1. monoclinic K<sub>2</sub>AcBiSe<sub>4</sub> in P2/m, #10, La<sub>Ac</sub>, 1 in every 4 substituted: r2SCAN+SOC (remark: doubtful: it includes the strain energy of another functional's geometry) ΔE<sub>sub</sub> -0.06 eV
2. Ag2Au3Sn in C2: HSE06 density of states within about 0.4 eV of the Fermi energy 0.249 states/eV per atom
3. monoclinic Rb<sub>4</sub>AuI<sub>2</sub>Cl in P2/m, #10, V<sub>I</sub><sup>×</sup> (site 2 of 2), 32-site supercell: HSE06 average nearest-neighbor outward relaxation at the defect site -0.048 Å, max. displacement of host atoms 0.052 Å
4. cubic Na<sub>2</sub>PdH<sub>6</sub> in Fm-3m, #225, (1 1 1) surface, slab thickness = 16.7 Å: PBEsol electron affinity χ 2.71 eV
5. low-temperature triclinic IrTe<sub>2</sub>, (0 0 1) surface, slab thickness = 8.5 Å: HISS E<sub>vac</sub> − E<sub>F</sub> 5.28 eV; vs measured: IrTe2 (P-3m1): work function 5.3 eV (single crystal, (001) face, 298 K, photoemission secondary-electron edge)
6. orthorhombic Cu<sub>3</sub>SbS<sub>4</sub> in Pmn2<sub>1</sub>, #31, Li<sub>Cu</sub> (site 1 of 2), 1 in every 12 substituted: r2SCAN (remark: doubtful: the average over energy may be far from the value at the Fermi level itself, and can even change the other way) density of states within about 0.4 eV of the Fermi energy 0.171 states/eV per atom
7. cubic Y<sub>2</sub>ZnIn in Fm-3m, #225, (1 1 0) surface, slab thickness = 12.8 Å: TM (remark: doubtful: it includes the strain energy of another functional's geometry) surface energy per unit area 1.28 J/m²
8. orthorhombic Ti<sub>2</sub>WCo<sub>3</sub>Al<sub>3</sub> in Amm2, #38: optB88-vdW density of states within about 0.4 eV of the Fermi energy 0.750 states/eV per atom
9. orthorhombic MgLaNiAl in Cmc2<sub>1</sub>, #36, (1 1 0) surface, slab thickness = 4.0 Å: PBEsol density of states within about 0.2 eV of the Fermi energy 0.974 states/eV per atom
10. monoclinic NaSO<sub>2</sub>Br in P2<sub>1</sub>/m, #11: PBEsol a-axis lattice constant 5.505 Å, b-axis length 5.679 Å, c-axis length 6.844 Å
11. monoclinic Sc<sub>6</sub>GeS<sub>5</sub> in C2/m, #12, P<sub>S</sub> (site 3 of 3), 1 in every 20 substituted: r2SCAN ΔE<sub>sub</sub> 0.57 eV
12. monoclinic NbAs<sub>2</sub> in C2/m, #12: PBEsol volume 17.7 Å^3/atom; vs measured: volume 18.01 Å³/atom (295 K, diffraction)
13. CaMnIn4S8 in R3m: mTASK (remark: not the ground state) density of states within about 0.4 eV of the Fermi energy 0.014 states/eV per atom, maximum site-projected spin moment 4.598 μB
14. ZnTeMoO6 in P21212, sheet, 1 layer: sX-LDA calculated smallest direct gap 4.284 eV
15. tetragonal Cs<sub>2</sub>MgSnTe<sub>4</sub> in I-42m, #121, (1 0 0) surface, slab thickness = 4.5 Å: TASK calculated smallest direct gap 2.411 eV
16. orthorhombic Zr<sub>4</sub>VC<sub>2</sub>N<sub>3</sub> in Imm2, #44, v<sub>N</sub><sup>×</sup> (site 1 of 3), 30 atoms per supercell, pure elements as reference: vdW-DF2 (remark: doubtful: it includes the strain energy of another functional's geometry) E<sub>form</sub> 2.50 eV
17. tetragonal BaZnSe<sub>2</sub> in P4<sub>2</sub>/m, #84: LDA hole effective mass m<sub>h</sub>* harmonically averaged over directions 0.586 m₀
18. rhombohedral ordered K<sub>2.5</sub>Li<sub>0.5</sub>Sb in R-3m, #166, Zn<sub>Li</sub>, 1 in every 4 substituted: r2SCAN calculated max. energy gap near E<sub>F</sub> 1.021 eV, calculated energy separation between the highest filled and lowest empty states 0.000 eV
19. tetragonal SrZnCl<sub>4</sub> in I4<sub>1</sub>/a, #88, (0 0 1) surface, slab thickness = 14.3 Å: r2SCAN ionization potential (IP) 7.92 eV
20. monoclinic LaScTa2O8 in P2: PBEsol ΔE<sub>mix</sub> vs. P2/c LaTaO<sub>4</sub> and P2/c ScTaO<sub>4</sub> 49.12 meV atom⁻¹
21. tetragonal Ba<sub>2</sub>Au<sub>4</sub>AlGe<sub>3</sub> in P-4m2, #115: AM05 density of states within about 0.4 eV of the Fermi energy 0.455 states/eV per atom
22. rhombohedral HgGaSbTe in R3m, #160, (11-20) surface, slab thickness = 4.4 Å: HSE06 (remark: doubtful: it includes the strain energy of another functional's geometry) surface energy per unit area 0.22 J/m²
23. tetragonal ordered In<sub>0.4</sub>Ga<sub>0.2</sub>Al<sub>0.4</sub>Sb in I-4m2, #119: HSE06 volume 31.4 Å^3/atom
24. RuPt2CuAl2 in P-4m2, neutral Al interstitial, 24-atom cell, from the pure elements: MACE-MPA-0 (machine-learned potential) (remark: doubtful: it relaxed to a cell whose proportions differ from the given one's by over 8%) E<sub>form</sub> -3.10 eV
25. YAg5 in F-43m, Pt substituting for Ag (6-fold site), 1 in 20: PBEsol ΔE<sub>sub</sub> -0.87 eV
26. cubic TaRuCoAl in F-43m, #216, Ga<sub>Al</sub>, 1 in every 8 substituted: r2SCAN+rVV10 density of states within about 0.4 eV of the Fermi energy 0.344 states/eV per atom, spin polarization around the Fermi energy 96.57 %, total spin magnetic moment of the cell 8 μB, maximum site-projected spin moment 1.157 μB
27. rhombohedral Pb<sub>3</sub>SnS<sub>3</sub>Se in R3m, #160, (11-20) surface, slab thickness = 10.4 Å: LDA (remark: doubtful: the cell's symmetry or starting geometry may have kept it from a lower structure) ionization potential (IP) 4.75 eV
28. Ti5Si3 in I4/mcm: r2SCAN a-axis lattice constant 6.542 Å, c-axis length 11.44 Å
29. B20 PdAl, Li<sub>Pd</sub>, 1 in every 16 substituted: r2SCAN+rVV10 (remark: doubtful) ΔE<sub>sub</sub> 1.31 eV
30. rhombohedral W<sub>2</sub>Co<sub>3</sub>Cu<sub>3</sub> in R32, #155: LDA density of states within about 0.4 eV of the Fermi energy 0.645 states/eV per atom
31. MoAl5 in P6322, Sn substituting for Mo, 1 in 8: r2SCAN+SOC density of states within about 0.4 eV of the Fermi energy 0.302 states/eV per atom
32. tetragonal MgMnSe<sub>2</sub>O<sub>8</sub> in I-4m2, #119: DD-r2SCANH calculated max. energy gap near E<sub>F</sub> 4.775 eV, calculated energy separation between the highest filled and lowest empty states 4.775 eV, maximum site-projected spin moment 4.654 μB